Hf3ZrPd2 in P4mm; PET-OMat-S (machine-learned potential); frequency of the lowest Γ-point optical mode (negative values denote imaginary frequencies) 55.59 cm⁻¹
ScAl2N3 in P3m1; PBEsol; frequency of the lowest Γ-point optical mode (negative values denote imaginary frequencies) 117.5 cm⁻¹; Tr(κ_L)/3 at 300 K 88.48 W m-1 K-1; κ_L (⊥ c, 300 K) 109.2 W m-1 K-1; κ_L,c(300 K) 46.98 W m-1 K-1; mean κ_lat of the monoisotopic crystal at T = 300 K 88.55 W m-1 K-1
BeZnS2 in Cm; SG4; directionally averaged hole effective mass (harmonic mean) 0.472 m₀
Cu3Sn2Pb in R32; PET-OMat-S (machine-learned potential); Hill shear modulus 27.54 GPa; Hill Young's modulus E_H 72.50 GPa; C11 99.95 GPa; C12 51.99 GPa; C13 48.84 GPa; C33 92.64 GPa
ScGa2N3 in Imm2, on the lattice of ScIn2N3; HSE06; theoretical min. direct gap 2.438 eV
K2LiIrCl6 in I4/m; SG4; effective mass of electrons 1.15 m₀
TlAlS2 in I-4m2; r2SCAN; theoretical energy gap 1.88 eV
BaSrBi10 in C2/m, +6.75% shear strain between [010] and [100]; r2SCAN (remark: doubtful: it relaxed to a cell whose proportions differ from the given one's by over 8%); average DOS within approximately ±0.4 eV of the Fermi level 0.425 states/eV per atom; E_strained − E_unstrained 5.621 meV/atom; shear stress 0.757 GPa
LuAlO3 in R-3c; SevenNet-0 (machine-learned potential); heat of formation -3.34 eV/atom
ordered AlAs0.25Sb0.75 in P-4m2, +2% strain along the [100] axis, no transverse cell relaxation; RS-DDH; theoretical min. direct gap 1.278 eV
Sr2ScAlO6 in Fm-3m; r2SCAN; average DOS within approximately ±0.2 eV of the Fermi level 0.756 states/eV per atom; Hill shear modulus 71.59 GPa; Hill Young's modulus E_H 185.4 GPa; C11 286.5 GPa; C12 83.19 GPa; C44 56.44 GPa
Pb2SSe in C2/m, -1% biaxial strain in the (001) plane; HSE06; theoretical min. direct gap 0.803 eV [lab value: unstrained PbS0.5Se0.5 (alloy, Fm-3m): band gap = 0.33 eV (300 K)]
PdIn in Pm-3m, +0.75% uniaxial strain along [111]; HSE06 (remark: without LO-TO splitting); ω_max(Γ) 140 cm⁻¹
strontium hexafluorotitanate in R-3m, biaxially strained by -2.25% in the (0001) plane; HSE06; theoretical energy gap 6.51 eV
Nb3Ir in Pm-3n, biaxially strained by +0.5% in the (001) plane; PBEsol (remark: without LO-TO splitting); ω_max(Γ) 293 cm⁻¹
Y4Ga2N in I4/mmm; vdW-DF2; heat of formation -0.83 eV/atom
Cd3In3Bi3SeS2 in Cm; BEEF-vdW; average DOS within approximately ±0.4 eV of the Fermi level 0.121 states/eV per atom
Ta2Pb in I4/mmm; TM; volume 19.5 Å^3/atom
CGe2Si5 in Pmm2; optB88-vdW; heat of formation 0.23 eV/atom
TaFePtPd in I-4m2, +2% biaxial strain in the (001) plane; r2SCAN (remark: without LO-TO splitting); ω_max(Γ) 185 cm⁻¹
CaTl2O2 in R-3m; rev-vdW-DF2; volume 19.3 Å^3/atom
Cs3O4F in I4/mmm; r2SCAN; frequency of the lowest Γ-point optical mode (negative values denote imaginary frequencies) 22.82 cm⁻¹
Ca2Mg4Te5S in C2/m; PBEsol; volume 26.0 Å^3/atom
VPtAl in F-43m; r2SCAN; frequency of the highest optical mode at Γ in the computed cell 358.3 cm⁻¹
Ba4LiZn in P4/mmm; PBEsol; volume 42.6 Å^3/atom
VFe3 in Pm-3m, +1% uniaxial strain along [111], other dimensions held; SCAN (remark: doubtful); magnetic moment per atom 1.19 μ_B/atom
Ba2CdH6 in P-3m1; WC; directionally averaged hole effective mass (harmonic mean) 0.528 m₀
PbB2S2OF2 in Cm; r²SCAN+rVV10; effective mass of electrons 1.01 m₀
Ga4BSb5 in I-4; r2SCAN (remark: doubtful); effective mass of electrons 0.04 m₀
bismuth chromite in R-3c; PBEsol (remark: not the ground state); frequency of the lowest Γ-point optical mode (negative values denote imaginary frequencies) -143.6 cm⁻¹
Ta5Mo in P4/mmm; PBEsol; volume 17.2 Å^3/atom
HfNb2C2 in Immm; r2SCAN; frequency of the lowest Γ-point optical mode (negative values denote imaginary frequencies) 131.2 cm⁻¹